Simulation summary

formula; symmetry; case; functional; result; expt.
intermetallic FeRh2In; P4/mmm, No. 123; -; PBEsol+DMFT; "largest lasting moment of a d shell in the paramagnet 3.006 μB; largest instantaneous moment of a d shell 3.131 μB"; -
D019 SnFe3; P63/mmc, No. 194; -0.5% uniaxial deformation along [1-100]; r2SCAN; volume 14 Å³ per atom; unstrained SnFe3 (P63/mmc): volume = 13.98 Å³/atom (diffraction)